Simulation summary

With mBEEF, we obtain for BaFeSO6 in P312 a largest spin moment on one atom of 1.712 μB.
Calculations on MgAu2CoC in P4/mmm with LDA yield a net moment of 0.0 μB per atom.
With vdW-DF2, we obtain for MnCo2PtNi4 in P4/mmm a net moment of 1.1 μB per atom.
With MACE-MPA-0 (machine-learned potential), we obtain for BaAuZn2Si in I4mm a bulk modulus of 63 GPa.
Calculations on Pb2Bi2S5 in P3m1 (36% unlike-species pairs, P3m1 ordering) with rev-vdW-DF2 yield an energy relative to the P-3m1 order with 29% unlike pairs of 21.89 meV/atom.
Calculations on Sc2Ni3 in Cmce with PBEsol yield a lowest optical phonon at the zone centre (negative if imaginary) of 47.68 cm⁻¹.
With rVV10, we obtain for Ga4Al4Se7S in P3m1 (remark: without LO-TO splitting) a top optical phonon of 441 cm⁻¹.
With TPSS, we obtain for W2Au in I4/mmm (remark: doubtful: it includes the strain energy of another functional's geometry) an energy of formation of 0.4 eV per atom.
With LDA+SOC, we obtain for SnCdS2 in P-3m1 (on the lattice of SnHgS2) a density of states within about 0.2 eV of the Fermi level of 0.193 states/eV per atom and a mean Fermi velocity of 4.086 10⁵ m/s.
Calculations on NbCo4B2 in Cmmm (spins ferromagnetic) with PBEsol yield a net moment of 0.3 μB per atom.
With r2SCAN, we obtain for KMnBiCl6 in P312 (spins antiparallel between neighbouring (0001) planes) a density of 3.137 g/cm³ and a mean distance to the nearest neighbour of 2.631 Å.
With PET-MAD-S 1.6 (machine-learned potential), we obtain for tetragonal cesium lead bromide a volume of 41 Å³ per atom. In the lab, CsPbBr3 (Pnma) shows a volume of 39.83 Å³/atom (diffraction).